RhNd2Si3 [P6/mmm, #191]
functional: r2SCAN meta-GGA
states at the Fermi level: 0.39 per eV per atom

monoclinic C$_{15}$H$_{15}$F$_{3}$O [P2$_{1}$]
functional: r2SCAN meta-GGA
r2SCAN gap without the coupling: 3.83 eV

Ti2MnPt2CuGa2 [P-4m2]
functional: r2SCAN meta-GGA
electrons per atom (filled shells, Cu 3d): 9.7
band centre from the Fermi level (filled shells, Cu 3d): -3.55 eV
electrons per atom (filled shells, Ga 4s): 1.2
band centre from the Fermi level (filled shells, Ga 4s): -7.83 eV
electrons per atom (filled shells, Ga 4p): 2.8
band centre from the Fermi level (filled shells, Ga 4p): -3.99 eV

tetragonal ScCuOSe [P4/nmm]
functional: r2SCAN meta-GGA
electron density of states mass: 6.2 m_e
effective density of conduction states at 300 K: 3.9e+20 per cm³
distance to the next conduction band: 0.00 eV
hole mass: 0.74 m_e
hole density of states mass: 4.0 m_e
effective density of valence states at 300 K: 2e+20 per cm³

rhombohedral MgLi$_{3}$Na$_{3}$Br$_{8}$ [R-3m]
functional: r2SCAN + spin-orbit coupling
valence spin splitting: 0.00 meV
valence spin splitting coefficient α: 0.00 eV Å
conduction spin splitting: 0.00 meV
conduction spin splitting coefficient α: 0.00 eV Å

NiMn3Cr8S16 [R3m]
functional: r2SCAN meta-GGA
magnetisation: 0.62 T

orthorhombic PdCa$_{2}$Ge [Amm2]
functional: r2SCAN meta-GGA
remark: metallic, and in good metals electrons carry most of the heat
electronic thermal conductivity by Wiedemann Franz at 300 K: 14 W/(m K)
bulk over shear modulus: 3.04
longitudinal sound speed: 3.95 km/s
transverse sound speed: 1.89 km/s
mean sound speed: 2.13 km/s
Debye temperature: 216 K
minimum lattice thermal conductivity: 0.50 W/(m K)

orthorhombic NaAgC$_{5}$O$_{5}$·2H$_{2}$O [Pbcm]
functional: r2SCAN+rVV10
volume: 10.4 Å³/atom
experiment: volume 11.14 Å³/atom (293 K, diffraction)

orthorhombic C$_{7}$H$_{9}$NO$_{3}$ [P2$_{1}$2$_{1}$2$_{1}$]
functional: r2SCAN+rVV10
electron mass (along a): 20 m_e
electron mass (along c): 39 m_e

monoclinic IrLa$_{4}$O$_{7}$ [C2/m]
functional: r2SCAN meta-GGA
density: 7.66 g/cm³

monoclinic Sn$_{2}$SrRb$_{2}$S$_{4}$ [C2/m]
functional: r2SCAN + spin-orbit coupling
valence spin splitting: 0.00 meV
valence spin splitting coefficient α: 0.00 eV Å
conduction spin splitting: 0.00 meV
conduction spin splitting coefficient α: 0.00 eV Å

tetragonal Cu$_{2}$TlS$_{2}$ [I4/mmm]
functional: r2SCAN meta-GGA
plasma frequency: 2.92 eV
rms Fermi velocity: 3.55 ×10⁵ m/s
resistivity times mean free path: 21.2 ×10⁻¹⁶ Ω m²
lowest plasma frequency: 1.85 eV
highest plasma frequency: 3.33 eV
resistivity times mean free path along best axis: 16.2 ×10⁻¹⁶ Ω m²

rhombohedral Nb$_{3}$In$_{2}$S$_{6}$ [R32]
functional: r2SCAN+rVV10
field gradient Vzz (In): -3.52 ×10²¹ V/m²
field gradient's asymmetry (In): 0.00
quadrupole coupling size (In): 65.7 MHz
highest NQR line (In): 11.0 MHz
field gradient Vzz (S): 1.98 ×10²¹ V/m²
field gradient's asymmetry (S): 0.78

hexagonal In$_{6}$Sr$_{2}$BaO$_{12}$ [P-6]
functional: r2SCAN meta-GGA
elastic constant (C11): 214 GPa
elastic constant (C12): 99.0 GPa
elastic constant (C13): 96.3 GPa
elastic constant (C33): 282 GPa
elastic constant (C44): 64.0 GPa

monoclinic NpRb$_{2}$Cs$_{3}$O$_{6}$ [C2/m]
functional: r2SCAN shifted to the HSE06 gap
refractive index at long wavelengths: 1.84
electronic permittivity: 3.37
refractive index at 589 nm: 1.88
birefringence at long wavelengths: 0.029
birefringence at 589 nm: 0.034
Abbe number: 26

monoclinic Bi$_{2}$VTi$_{8}$ [C2/m]
functional: r2SCAN meta-GGA
plasma frequency: 1.21 eV
rms Fermi velocity: 1.37 ×10⁵ m/s
resistivity times mean free path: 50.7 ×10⁻¹⁶ Ω m²
lowest plasma frequency: 1.08 eV
highest plasma frequency: 1.38 eV
resistivity times mean free path along best axis: 41.6 ×10⁻¹⁶ Ω m²